Calculations on Rb3Cr3SeS5 in Cm with MACE-MPA-0 (machine-learned potential) yield a speed of sound (shear waves, polycrystal) of 2.696 km/s and a θD from elastic constants of 316.3 K.
Calculations on tetragonal F4 Tl2 V1 in I4/mmm with PBEsol+DMFT yield a highest long-lived on-site d-electron moment in the paramagnetic (PM) phase of 2.957 Bohr magnetons and a largest instantaneous d-shell moment m_inst of 2.998 Bohr magnetons.
With LDA, we obtain for V3GaO6 in R3 (on the lattice of ScV3O6) a density of electronic states g(E) within roughly 0.2 eV on either side of the Fermi level of 0.859 states/eV per atom, a spin polarization around the Fermi energy of 95.46 % and a maximum atom-resolved spin moment of 1.883 Bohr magnetons.
With PBEsol, we obtain for Ba2PdGa in R3m a formation energy per atom of -0.52 eV per atom.
With PET-OMAD-S (machine-learned potential), we obtain for Ga3AlSb4 in Amm2 (+2.4% uniaxial strain along [001], other dimensions held) (remark: without LO-TO splitting) a top zone-centre optical mode of 309 1/cm.
With PBEsol, we obtain for ZrNi4Cu in F-43m (remark: doubtful) an electron-phonon coupling constant λ of 0.173.
Calculations on RbKAuAs in P21/m with WC (remark: doubtful: it includes the strain energy of another functional's geometry) yield a formation energy per atom of -0.47 eV per atom.
With PBEsol, we obtain for manganese aluminum boride MAB phase a density of electronic states g(E) within roughly 0.2 eV on either side of the Fermi level of 0.538 states/eV per atom, a spin polarization around the Fermi energy of 19.32 % and a maximum atom-resolved spin moment of 0.351 Bohr magnetons. Experimentally, it has an ordered moment of 0.71 μB (for Mn, 1.6 K, neutron powder diffraction).
Calculations on monoclinic Se4 W1 Zn1 in C2/c with r2SCAN+rVV10 yield an atomic volume of 24.9 Å^3/atom.
Calculations on trigonal Bi2 O6 Sr1 in P-31m with WC (remark: doubtful: it includes the strain energy of another functional's geometry) yield a formation energy per atom of -1.41 eV per atom.
Calculations on Co4S3OCl4 in P3m1 with rVV10 (remark: without LO-TO splitting) yield a top zone-centre optical mode of 497 1/cm.
Calculations on tetragonal Al1 Ni1 Sc2 in P4/mmm with PBEsol (remark: without LO-TO splitting) yield a top zone-centre optical mode of 284 1/cm.
With evGW0@PBEsol, we obtain for cubic Mg1 S4 Zn3 in P-43m (-3% equibiaxial strain in (001)) a calculated energy gap of 3.78 eV. Measurements on Zn0.75Mg0.25S (alloy, P63mc) find a band gap of 3.95 eV (film, 300 K, optical transmission).
With r2SCAN+rVV10, we obtain for rhombohedral Co4 Ti3 Zn1 in R-3m a density of electronic states g(E) within roughly 0.2 eV on either side of the Fermi level of 0.335 states/eV per atom, a spin polarization around the Fermi energy of 89.29 % and a maximum atom-resolved spin moment of 1.119 Bohr magnetons.
Calculations on tetragonal Ge1 S8 Si3 in I-42m with rVV10 yield an atomic volume of 21.6 Å^3/atom.
Calculations on trigonal Ge5 Sn1 in P3m1 (external pressure of 3 GPa) with r2SCAN (remark: without LO-TO splitting) yield a top zone-centre optical mode of 295 1/cm.